Computed values

crystal & symmetry & case & experiment & method & calculated Eg^dir [eV] \\
\hline
Li2TaNbO6 & R-3 & ε = +2.4% along [1-100], all other strain components zero & - & HSE06@PBE & 4.746 \\
NaLaSn2O6 & I-42m & biaxially strained by -2% in the (110) plane & - & PBE+D3 & 2.059 \\
GaAlAsSb & R3m & +2% uniaxial strain along [0001], other dimensions held & - & DFT (PBEsol) & 0.244 \\
Mg2ScNbO6 & P4/mmm & - & - & GLLB-SC & 4.425 \\
Zn2Cd3Sn3O8 & C2 & - & - & PBE+D3 & 1.065 \\
ordered Hf0.5Zr0.5O2 & P-4m2 & strained +4.5% in shear between [001] and [110] & - & PBE0 & 6.838 \\
Li2ThN2 & P-3 & - & - & HSEsol & 3.422 \\
BiAlO3 & P63/mmc & - & - & HSE06@PBE & 2.830 \\
ordered GaSe0.125S0.875 & P3m1 & at p = 1 GPa & - & HSE06@PBE & 2.394 \\
Na3As-type trisodium antimonide & - & - & band gap = 1.1 eV (α) & hybrid DFT (HSE06) & 1.078 \\
fluorite-type SiO2 & Fm-3m & - & SiO2 (P42/mnm): optical gap = 8.75 eV (single crystal, 290 K, optical absorption threshold) & GW (G0W0@PBE) & 3.519 \\
Al3P2As & I-4m2 & - & - & hybrid DFT (HSE06) & 2.641 \\
Ce2SnO6 & P-3m1 & - & - & r2SCAN0 & 4.146 \\
Zn3SSe2 & P3m1 & - & - & GW (G0W0@PBE) & 2.389 \\
orthorhombic zinc germanium dinitride & - & biaxially strained by -1.5% in the (100) plane & unstrained ZnGeN2 (orthorhombic, Pna21): band gap = 3.3 eV & GLLB-SC & 2.869 \\
InN & F-43m & - & band gap = 0.61 eV (zincblende, direct) & hybrid DFT (HSE06) & 0.524 \\